Calculated properties

Co-Al compound CoAl₂ (P3̄m1, #164), at 4 GPa by DFT-PBEsol (remark: without LO-TO splitting) => top zone-centre optical mode 371 1/cm
Al2PAs (P3m1), -4.5% biaxial strain in the (11-20) plane by HSE06@PBE => calculated smallest direct gap 2.072 eV
CoPdGe₂ (cobalt palladium germanide) (P2₁, #4) by DFT-PBE => cell volume per atom 15 Å^3/atom
CdZnIn₄O₈ (cadmium zinc indium oxide) (F4̄3m, #216) by DFT-PBEsol => average electron effective mass 0.16 m_0
indium orthoniobate (InNbO₄) (I4₁md, #109), at 15 GPa by HSE06@PBE => calculated energy gap 4.4 eV
Th (Fm-3m), started as fcc by r²SCAN+rVV10 => cell volume per atom 32 Å^3/atom [experiment: volume 32.86 Å³/atom (diffraction)]
Ge₅Si₁₁ (Pm, #6), ε_biax = -0.5% in the (001) plane by DFT (r2SCAN) => calculated smallest direct gap 0.747 eV
Ta-Nb-Ir compound TaNbIr₂ (P4/mmm, #123), +1.6% (001) biaxial strain, out-of-plane dimension fixed by DFT-PBEsol => lowest zone-center optical phonon frequency (negative if imaginary) 85.83 1/cm
ZrHfN2 (P4/mmm), on the lattice of ZrTiN2 by DFT-PBEsol => density of states N(E) averaged over approximately EF ± 0.2 eV 0.272 states/eV per atom, mean Fermi speed 11.20 10⁵ m/s, shear modulus (VRH average) 203.9 GPa, VRH Young's modulus 520.4 GPa, C11 649.0 GPa, C12 365.4 GPa
Mo₆GaAs (molybdenum gallium arsenide) (Pm3̄, #200), ε_biax = -2% in the (001) plane by DFT-PBE => strain energy per atom 18.66 meV per atom, average of the two in-plane principal stresses (tension taken as positive) -10.02 GPa
Ga2AlSb3 (Imm2) by PBE+D3(BJ) (remark: without LO-TO splitting) => top zone-centre optical mode 318 1/cm
B4 magnesium monosulfide, Cmc2₁ starting structure by MACE-MPA-0 (machine-learned potential) => formation energy -1.4 eV atom⁻¹ [experiment: MgS (Fm-3m): formation enthalpy -346 kJ/mol (298.15 K)]
HfTi3O8 (C2/m), +3% biaxial strain in the (100) plane by DFT-PBEsol (remark: doubtful) => strain energy per atom 19.50 meV per atom
InGaAl₂O₆ (indium gallium aluminum oxide) (R3, #146), ε_biax = -2.4% in the (0001) plane by DFT (LDA) => calculated smallest direct gap 3.525 eV
SrCaO₂ (strontium calcium oxide) (P6̄m2, #187), [11̄00] axis strained uniaxially by +2% by PBE0@PBE => calculated energy gap 5.6 eV
zirconium(III) nitride (ZrN) (P6₃/mmc, #194), input structure in space group P63/mmc by DFT-PBEsol (remark: doubtful) => mean Fermi speed 4.724 10⁵ m/s
SnSiO₄ (C2, #5), ε_biax = -1% in the (001) plane by DFT-PBE (remark: doubtful) => hole effective mass mh* harmonically averaged over directions 6.748 m_0
In₅N₂Sb₃ (I4̄m2, #119) by DFT (LDA) => cell volume per atom 25 Å^3/atom
InGaPSb (Pmm2, #25) by DFT-PBE => cell volume per atom 28 Å^3/atom
Ni-Cu-Al compound NiCu₄Al₂ (R3m, #160), ε_biax = +2.25% in the (0001) plane by EAM (force field) => strain energy per atom 5.213 meV per atom, average of the two in-plane principal stresses (tension taken as positive) 2.727 GPa
coesite (silicon(IV) oxide) (C2/c, #15), +2.25% (001) biaxial strain, out-of-plane dimension fixed by DFT (r2SCAN) (remark: doubtful) => strain energy per atom 8.372 meV per atom
ZrSSe, two-dimensional structure, using the SnSSe cell parameters by PET-OMAD-S (machine-learned potential) => lowest zone-center optical phonon frequency (negative if imaginary) 110.8 1/cm
magnesium telluride (MgTe) (P6₃mc, #186) by LAK => average electron effective mass 0.20 m_0
CsCl-type RuV by PET-MAD-S 1.6 (machine-learned potential) => cell volume per atom 13 Å^3/atom [experiment: volume 13.37 Å³/atom (diffraction)]